DFT results

| formula | symmetry | case | functional | mean atomic volume [A^3/atom] | experimental value |
|---|---|---|---|---|---|
| Ba4Ta2O9 | P63/m | +1.2% uniaxial strain along [1-100] | PBEsol | 17.6 | unstrained Ba4Ta2O9 (P63/m): volume = 17.83 Å³/atom (diffraction) |
| CuNiPdSi$_{3}$Y$_{3}$ | P$\bar{6}$ | -1.2% biaxial strain parallel to (0001) | r²SCAN+rVV10 | 17.3 | - |
| PdGe2 | Cmce | - | PET-OMat-S (machine-learned potential) | 17.9 | - |
| Au$_{3}$Mo$_{4}$O$_{12}$ | Im$\bar{3}$ | -2% biaxial strain parallel to (001) | PBEsol | 11.4 | - |